Simulation summary

orthorhombic In₂AlP₃ (Imm2, no. 44); PET-OMAD-S (machine-learned potential); mean κ_lat (T = 300 K): 28.28 W m⁻¹ K⁻¹; isotropic average of the lattice thermal conductivity tensor at 300 K in the absence of isotopic disorder: 28.38 W m⁻¹ K⁻¹
tetragonal GaBAs₂ (P4̄m2, no. 115), at 9 GPa; PET-OMAD-S+D3(BJ) (machine-learned potential); mean κ_lat (T = 300 K): 57.87 W m⁻¹ K⁻¹; phonon thermal conductivity κ_ph in the plane normal to c at 300 K: 64.69 W m⁻¹ K⁻¹; c-axis component of the lattice thermal conductivity tensor at 300 K: 44.23 W m⁻¹ K⁻¹; isotropic average of the lattice thermal conductivity tensor at 300 K in the absence of isotopic disorder: 59.93 W m⁻¹ K⁻¹
monoclinic ordered Sc₀.₂₅In₀.₂₅Ga₀.₅N (C2/m, no. 12); PET-OMat-S (machine-learned potential); mean κ_lat (T = 300 K): 4.736 W m⁻¹ K⁻¹; isotropic average of the lattice thermal conductivity tensor at 300 K in the absence of isotopic disorder: 4.743 W m⁻¹ K⁻¹
Cd4STe3 (P3m1); PET-MAD-S 1.6 (machine-learned potential); mean κ_lat (T = 300 K): 2.694 W m⁻¹ K⁻¹; phonon thermal conductivity κ_ph in the plane normal to c at 300 K: 2.731 W m⁻¹ K⁻¹; c-axis component of the lattice thermal conductivity tensor at 300 K: 2.619 W m⁻¹ K⁻¹; isotropic average of the lattice thermal conductivity tensor at 300 K in the absence of isotopic disorder: 2.721 W m⁻¹ K⁻¹
zinc blende GaSb; GGA-PBEsol; mean κ_lat (T = 300 K): 32.35 W m⁻¹ K⁻¹; isotropic average of the lattice thermal conductivity tensor at 300 K in the absence of isotopic disorder: 33.24 W m⁻¹ K⁻¹; vs experiment: thermal conductivity 40 W/(m K) (300 K)
cubic Hf₃SnO₈ (P4̄3m, no. 215); PET-OMAD-S+D3(BJ) (machine-learned potential); mean κ_lat (T = 300 K): 3.758 W m⁻¹ K⁻¹; isotropic average of the lattice thermal conductivity tensor at 300 K in the absence of isotopic disorder: 3.765 W m⁻¹ K⁻¹
stannite Cu₂HgSnTe₄; PET-OMAD-S (machine-learned potential); mean κ_lat (T = 300 K): 2.168 W m⁻¹ K⁻¹; phonon thermal conductivity κ_ph in the plane normal to c at 300 K: 2.344 W m⁻¹ K⁻¹; c-axis component of the lattice thermal conductivity tensor at 300 K: 1.814 W m⁻¹ K⁻¹; isotropic average of the lattice thermal conductivity tensor at 300 K in the absence of isotopic disorder: 2.182 W m⁻¹ K⁻¹; vs experiment: thermal conductivity 1.1 W/(m K) (295 K, less the electrons' part, lattice part)
CuAu-ordered InGaSb2 (P-4m2), 1 + 1 superlattice; r²SCAN; mean κ_lat (T = 300 K): 15.62 W m⁻¹ K⁻¹; phonon thermal conductivity κ_ph in the plane normal to c at 300 K: 16.12 W m⁻¹ K⁻¹; c-axis component of the lattice thermal conductivity tensor at 300 K: 14.62 W m⁻¹ K⁻¹; isotropic average of the lattice thermal conductivity tensor at 300 K in the absence of isotopic disorder: 15.79 W m⁻¹ K⁻¹; vs experiment: Ga0.5In0.5Sb (alloy, F-43m): thermal conductivity 0.053 W/(cm K), or 5.3 W/(m K) (polycrystal, 300 K)
cubic NaLaAuP (F4̄3m, no. 216); r²SCAN; mean κ_lat (T = 300 K): 1.049 W m⁻¹ K⁻¹; isotropic average of the lattice thermal conductivity tensor at 300 K in the absence of isotopic disorder: 1.049 W m⁻¹ K⁻¹
orthorhombic GeSi₂ (Imma, no. 74), at 4 GPa; PET-OMat-S (machine-learned potential); mean κ_lat (T = 300 K): 48.47 W m⁻¹ K⁻¹; isotropic average of the lattice thermal conductivity tensor at 300 K in the absence of isotopic disorder: 54.04 W m⁻¹ K⁻¹
rhombohedral CaCdC₂N₄ (R3̄m, no. 166), 2/2 SL; r²SCAN; mean κ_lat (T = 300 K): 5.206 W m⁻¹ K⁻¹; phonon thermal conductivity κ_ph in the plane normal to c at 300 K: 5.653 W m⁻¹ K⁻¹; c-axis component of the lattice thermal conductivity tensor at 300 K: 4.311 W m⁻¹ K⁻¹; isotropic average of the lattice thermal conductivity tensor at 300 K in the absence of isotopic disorder: 5.235 W m⁻¹ K⁻¹
hexagonal ZnO (P6₃/m, no. 176); PET-OMAD-S (machine-learned potential); mean κ_lat (T = 300 K): 9.368 W m⁻¹ K⁻¹; phonon thermal conductivity κ_ph in the plane normal to c at 300 K: 7.081 W m⁻¹ K⁻¹; c-axis component of the lattice thermal conductivity tensor at 300 K: 13.94 W m⁻¹ K⁻¹; isotropic average of the lattice thermal conductivity tensor at 300 K in the absence of isotopic disorder: 9.644 W m⁻¹ K⁻¹; vs experiment: ZnO (P63mc): thermal conductivity 54 W/(m K) (300 K, handbook value), thermal conductivity 54 W/(m K) (single crystal, along c, 300 K); ZnO (wurtzite, P63mc): thermal conductivity 60 W/(m K) (in the basal plane)
Al3As2Sb (P3m1), at 1 GPa; PET-MAD-S 1.6 (machine-learned potential); mean κ_lat (T = 300 K): 30.41 W m⁻¹ K⁻¹; phonon thermal conductivity κ_ph in the plane normal to c at 300 K: 36.69 W m⁻¹ K⁻¹; c-axis component of the lattice thermal conductivity tensor at 300 K: 17.83 W m⁻¹ K⁻¹; isotropic average of the lattice thermal conductivity tensor at 300 K in the absence of isotopic disorder: 30.69 W m⁻¹ K⁻¹
trigonal ordered MgSe₀.₅S₀.₅ (P3m1, no. 156), 1/1 SL; r²SCAN; mean κ_lat (T = 300 K): 19.42 W m⁻¹ K⁻¹; phonon thermal conductivity κ_ph in the plane normal to c at 300 K: 21.55 W m⁻¹ K⁻¹; c-axis component of the lattice thermal conductivity tensor at 300 K: 15.16 W m⁻¹ K⁻¹; isotropic average of the lattice thermal conductivity tensor at 300 K in the absence of isotopic disorder: 20.81 W m⁻¹ K⁻¹
sulvanite-type Cu₃VTe₄ (P4̄3m, no. 215); PET-OMAD-S+D3(BJ) (machine-learned potential); mean κ_lat (T = 300 K): 3.156 W m⁻¹ K⁻¹; isotropic average of the lattice thermal conductivity tensor at 300 K in the absence of isotopic disorder: 3.201 W m⁻¹ K⁻¹
cubic SrCl₂; PET-OMat-S+D3(BJ) (machine-learned potential); mean κ_lat (T = 300 K): 2.746 W m⁻¹ K⁻¹; isotropic average of the lattice thermal conductivity tensor at 300 K in the absence of isotopic disorder: 2.765 W m⁻¹ K⁻¹; vs experiment: thermal conductivity 2.3 W/(m K) (300 K)
Sr3AsCl3 (Pm-3m); r²SCAN (remark: doubtful: two programs disagree under PBEsol); mean κ_lat (T = 300 K): 3.415 W m⁻¹ K⁻¹; isotropic average of the lattice thermal conductivity tensor at 300 K in the absence of isotopic disorder: 3.432 W m⁻¹ K⁻¹
trigonal ordered Mg₀.₅Cd₀.₅S₀.₅Se₀.₅ (P3m1, no. 156), (0001) plane strained biaxially by -0.5%; PET-OMAD-S (machine-learned potential); mean κ_lat (T = 300 K): 7.714 W m⁻¹ K⁻¹; phonon thermal conductivity κ_ph in the plane normal to c at 300 K: 8.363 W m⁻¹ K⁻¹; c-axis component of the lattice thermal conductivity tensor at 300 K: 6.416 W m⁻¹ K⁻¹; isotropic average of the lattice thermal conductivity tensor at 300 K in the absence of isotopic disorder: 7.934 W m⁻¹ K⁻¹
wurtzite CdSe (P63mc), -1.5% biaxial strain in the (0001) plane; GGA-PBEsol (remark: doubtful); mean κ_lat (T = 300 K): 6.957 W m⁻¹ K⁻¹; phonon thermal conductivity κ_ph in the plane normal to c at 300 K: 6.328 W m⁻¹ K⁻¹; c-axis component of the lattice thermal conductivity tensor at 300 K: 8.215 W m⁻¹ K⁻¹; isotropic average of the lattice thermal conductivity tensor at 300 K in the absence of isotopic disorder: 7.155 W m⁻¹ K⁻¹; vs experiment: CdSe (hexagonal, P63mc): thermal conductivity 6.9 W/(m K) (single crystal, along c, undoped); unstrained CdSe (P63mc): thermal conductivity 9 W/(m K) (300 K, approximate); unstrained CdSe (hexagonal, point group 6mm, P63mc): thermal conductivity 6.2 W/(m K) (single crystal, in the basal plane, 293 K)
tetragonal Zn₆SeTe₅ (P4̄m2, no. 115); PET-OMat-S (machine-learned potential) (remark: doubtful); mean κ_lat (T = 300 K): 8.852 W m⁻¹ K⁻¹; phonon thermal conductivity κ_ph in the plane normal to c at 300 K: 9.229 W m⁻¹ K⁻¹; c-axis component of the lattice thermal conductivity tensor at 300 K: 8.097 W m⁻¹ K⁻¹; isotropic average of the lattice thermal conductivity tensor at 300 K in the absence of isotopic disorder: 9.084 W m⁻¹ K⁻¹
SnPbSi2O8 (P2/m); GGA-PBEsol (remark: doubtful: two programs disagree under PBEsol); mean κ_lat (T = 300 K): 11.17 W m⁻¹ K⁻¹; isotropic average of the lattice thermal conductivity tensor at 300 K in the absence of isotopic disorder: 11.25 W m⁻¹ K⁻¹
MgCaS2 (R-3m); PET-OMat-S (machine-learned potential); mean κ_lat (T = 300 K): 8.428 W m⁻¹ K⁻¹; phonon thermal conductivity κ_ph in the plane normal to c at 300 K: 7.931 W m⁻¹ K⁻¹; c-axis component of the lattice thermal conductivity tensor at 300 K: 9.424 W m⁻¹ K⁻¹; isotropic average of the lattice thermal conductivity tensor at 300 K in the absence of isotopic disorder: 8.724 W m⁻¹ K⁻¹
chalcopyrite CuInSe₂, at 2 GPa; PET-OMat-S (machine-learned potential); mean κ_lat (T = 300 K): 5.747 W m⁻¹ K⁻¹; phonon thermal conductivity κ_ph in the plane normal to c at 300 K: 5.676 W m⁻¹ K⁻¹; c-axis component of the lattice thermal conductivity tensor at 300 K: 5.888 W m⁻¹ K⁻¹; isotropic average of the lattice thermal conductivity tensor at 300 K in the absence of isotopic disorder: 5.787 W m⁻¹ K⁻¹; vs experiment: CuInSe2 (I-42d) at ambient pressure: thermal conductivity 0.086 W/(cm K) (273 K); CuInSe2 (chalcopyrite, I-42d) at ambient pressure: thermal conductivity 3.7 W/(m K) (300 K), thermal conductivity 0.086 W/(cm K)
3C-GeC; r²SCAN; mean κ_lat (T = 300 K): 267.1 W m⁻¹ K⁻¹; isotropic average of the lattice thermal conductivity tensor at 300 K in the absence of isotopic disorder: 1101 W m⁻¹ K⁻¹
w-BN (P6₃mc, no. 186), (112̄0) plane strained biaxially by +1%; PET-OMat-S (machine-learned potential); mean κ_lat (T = 300 K): 552.9 W m⁻¹ K⁻¹; phonon thermal conductivity κ_ph in the plane normal to c at 300 K: 572.2 W m⁻¹ K⁻¹; c-axis component of the lattice thermal conductivity tensor at 300 K: 514.3 W m⁻¹ K⁻¹; isotropic average of the lattice thermal conductivity tensor at 300 K in the absence of isotopic disorder: 1045 W m⁻¹ K⁻¹; vs experiment: unstrained BN (cubic, F-43m): thermal conductivity 748 W/(m K) (300 K); unstrained BN (hexagonal (α-BN), P63/mmc): thermal conductivity 2.9 W/(m K) (along c); unstrained BN (hexagonal): thermal conductivity 3.9 W/(cm K) (polycrystal, in the basal plane, 298 K, compression-annealed pyrolytic, 2.18 g/cm3, 2 deg mosaic spread, steady-state heat flow)
cubic NaRhO₂ (Fd3̄m, no. 227); PET-MAD-S 1.6 (machine-learned potential); mean κ_lat (T = 300 K): 25.63 W m⁻¹ K⁻¹; isotropic average of the lattice thermal conductivity tensor at 300 K in the absence of isotopic disorder: 25.64 W m⁻¹ K⁻¹
marcasite FeS2 (Pnnm); PET-OMat-S (machine-learned potential); mean κ_lat (T = 300 K): 59.68 W m⁻¹ K⁻¹; isotropic average of the lattice thermal conductivity tensor at 300 K in the absence of isotopic disorder: 64.74 W m⁻¹ K⁻¹; vs experiment: FeS2 (Pa-3): thermal conductivity 48 W/(m K) (300 K, steady-state longitudinal heat flow)
rhombohedral YSc₂Ga₂N₅ (R3̄m, no. 166); r²SCAN (remark: doubtful); mean κ_lat (T = 300 K): 4.946 W m⁻¹ K⁻¹; c-axis component of the lattice thermal conductivity tensor at 300 K: 3.201 W m⁻¹ K⁻¹; isotropic average of the lattice thermal conductivity tensor at 300 K in the absence of isotopic disorder: 4.959 W m⁻¹ K⁻¹
ilmenite MgTiO₃; PET-OMat-S (machine-learned potential); mean κ_lat (T = 300 K): 8.760 W m⁻¹ K⁻¹; phonon thermal conductivity κ_ph in the plane normal to c at 300 K: 9.071 W m⁻¹ K⁻¹; c-axis component of the lattice thermal conductivity tensor at 300 K: 8.137 W m⁻¹ K⁻¹; isotropic average of the lattice thermal conductivity tensor at 300 K in the absence of isotopic disorder: 8.837 W m⁻¹ K⁻¹; vs experiment: thermal conductivity 6.7 W/(m K) (ceramic, 298 K, 1.7% porosity), thermal conductivity 7.53 W/(m K) (commercial dielectric ceramic grade)
monoclinic MgCd₂SeTe₂ (Cm, no. 8), at 4 GPa; PET-MAD-S 1.6 (machine-learned potential); mean κ_lat (T = 300 K): 2.414 W m⁻¹ K⁻¹; isotropic average of the lattice thermal conductivity tensor at 300 K in the absence of isotopic disorder: 2.438 W m⁻¹ K⁻¹
GaAl3N4 (C2/m), -1% biaxial strain in the (001) plane; PET-OMat-S (machine-learned potential); mean κ_lat (T = 300 K): 20.66 W m⁻¹ K⁻¹; isotropic average of the lattice thermal conductivity tensor at 300 K in the absence of isotopic disorder: 20.80 W m⁻¹ K⁻¹
tetragonal ordered RbNa₀.₅Li₀.₅Se (P4̄m2, no. 115); GGA-PBEsol (remark: doubtful); mean κ_lat (T = 300 K): 0.941 W m⁻¹ K⁻¹; phonon thermal conductivity κ_ph in the plane normal to c at 300 K: 0.999 W m⁻¹ K⁻¹; c-axis component of the lattice thermal conductivity tensor at 300 K: 0.825 W m⁻¹ K⁻¹; isotropic average of the lattice thermal conductivity tensor at 300 K in the absence of isotopic disorder: 0.946 W m⁻¹ K⁻¹